Simulation summary

| crystal | space group | case | observed | functional | remark | result |
|---|---|---|---|---|---|---|
| LiCs<sub>2</sub>Cl<sub>3</sub> | Cmcm, No. 63 | (110) surface, 8.4 Å film | - | PBE+D3 | doubtful: it includes the strain energy of another functional's geometry | surface energy 0.3 J/m² |
| In<sub>2</sub>Cu<sub>3</sub>ScO<sub>6</sub> | C2/m, No. 12 | - | - | SevenNet-0 (machine-learned potential) | - | shear modulus (Hill average) 29.61 GPa; Young's modulus (Hill average) 82.50 GPa |
| ordered Hf<sub>0.5</sub>Zr<sub>0.5</sub>Se<sub>2</sub> | P2<sub>1</sub>/m, No. 11 | two-dimensional crystal, 2 layers | - | optB88-vdW | - | ionization energy 5.7 eV |
| Mo<sub>3</sub>TaN<sub>4</sub> | P-6m2, No. 187 | - | - | DFT (r2SCAN) | - | density of states within about 0.4 eV of the Fermi level 0.323 states/eV per atom |
| Rb | Im-3m | substitutional potassium atom, substituted fraction x = 1/32 | - | DFT (r2SCAN) | - | lattice constant a 5.740 Å; mean distance from the doped site to its 8 nearest neighbours 4.916 Å; change in volume per atom -0.316 % |
| BaPbSn2F8 | C2/m | sheet, 1 layer | - | HSE06@PBE | - | calculated band gap 5.4 eV |
| NbSi<sub>3</sub>C<sub>4</sub> | P3m1, No. 156 | neutral C vacancy (V<sub>C</sub>) (site 2 of 4), 32-atom cell | - | DFT (r2SCAN) | - | mean outward shift of the defect site's first shell of neighbours 0.006 Å; largest shift of a host atom 0.371 Å |
| ordered Bi<sub>2</sub>S<sub>1.5</sub>Te<sub>1.5</sub> | - | P dopant on a S site (P<sub>S</sub>) (3-fold site) in a sheet, 1 in 6 | - | DFT-PBE | doubtful: the moment doesn't fit the electron count, so bands are partly filled on this k-mesh | net spin moment of the cell 0.834 μB; largest spin moment on one atom 0.190 μB |
| ReWO<sub>6</sub> | P4/mmm, No. 123 | neutral O vacancy (V<sub>O</sub>) (next to 1 Re and 1 W), 32-atom cell | - | DFT (LDA) | - | density of states within about 0.4 eV of the Fermi level 0.255 states/eV per atom |
| AlZr<sub>2</sub>C MAX phase | P6<sub>3</sub>/mmc, No. 194 | - | - | DFT (r2SCAN) | - | density of states within about 0.4 eV of the Fermi level 0.349 states/eV per atom |
| CuPt-ordered In<sub>0.5</sub>Al<sub>0.5</sub>P | R3m, No. 160 | (11-20) surface, 10.1 Å film | - | HSE06@PBE | - | electron affinity 4.1 eV |
| C15b Ni<sub>5</sub>Zr | - | - | a = 6.71 Å (powder X-ray diffraction) | DFT-PBE | - | lattice constant a 6.704 Å |